Measurements on InI3 (P21/c) find an optical gap of 2.71 eV (from a Tauc plot for indirect transitions, at an unstated temperature, by diffuse reflectance, on a powder). When InI3 (space group P21/c) (+1.5% biaxial strain in the (001) plane) is calculated with r²SCAN+D3(BJ), the calculated band gap Eg is 2.57 eV.
We ran GW (G₀W₀@PBE) on YInAl2O6 (space group P-3m1) and found that its calculated band gap Eg is 4.45 eV.
As measured, unstrained HgCl (I4/mmm) has a band gap of 3.5 eV. When HgCl (space group I4/mmm) (using the HgBr cell parameters) is calculated with PBEsol+D3(BJ) (remark: doubtful: it relaxed to a cell whose proportions differ from the given one's by over 8%), the calculated band gap Eg is 1.66 eV.
Measurements on MoN (Fm-3m) find a band gap of 0 eV (B1, a metal, no gap). When NaCl-type MoN is calculated with LDA+SOC, the calculated band gap Eg is 0.00 eV.
We ran HSE06@PBE on ordered Sn0.5Ge0.25Si0.25O2 (space group Pmmm) (uniaxially strained by -1.6% along [100]) and found that its calculated band gap Eg is 2.85 eV.
When Mg0.5Zn0.5O (alloy, P63mc) is measured, the band gap is 4.5 eV (film). When ordered Mg0.5Zn0.5O (space group R3m) (at a pressure of 4 GPa) is calculated with HSE06@PBE, the calculated band gap Eg is 3.56 eV.
We ran PW91 on ordered SrZr0.25Ti0.75O3 (space group Pmmm) (at a pressure of 6 GPa) and found that its calculated band gap Eg is 2.17 eV.
When ordered W0.5Mo0.5Se1.75Te0.25 (space group Pm) (+1.5% (100) biaxial strain, out-of-plane dimension fixed) is calculated with HSE06@PBE, the calculated band gap Eg is 1.27 eV.
We ran WC on L10 FePt (space group P4/mmm) (at 5 GPa) and found that its calculated band gap Eg is 0.00 eV.
When Co3Ni2Si10 (space group R-3m) (-3% uniaxial strain along [1-100]) is calculated with r²SCAN, the calculated band gap Eg is 0.00 eV.
When Ba2TiSnO6 (space group P4/mmm) (+1% biaxial strain in the (001) plane) is calculated with HSE, the calculated band gap Eg is 2.92 eV.
We ran rVV10 on ZnSiSe3 (space group Cm) (at a pressure of 1.5 GPa) and found that its calculated band gap Eg is 0.31 eV.
We ran GGA-PBE on NdCsO2 (space group I4_1/amd) (remark: doubtful) and found that its calculated band gap Eg is 0.65 eV.
Experimentally, PbSe (Fm-3m) has a band gap of 0.28 eV (300 K). We ran PBEsol0 on clausthalite (PbSe) and found that its calculated band gap Eg is 1.05 eV.
In the lab, unstrained Si3N4 (amorphous) shows a band gap of 5.0 eV (stoichiometric). When beta-Si3N4 (space group P63/m) (+2% biaxial strain in the (10-10) plane, other dimensions held) is calculated with PW91, the calculated band gap Eg is 3.79 eV.
We ran HSE06@PBE on AlBN2 (space group Cm) (-1.6% biaxial strain in the (100) plane) and found that its calculated band gap Eg is 4.51 eV.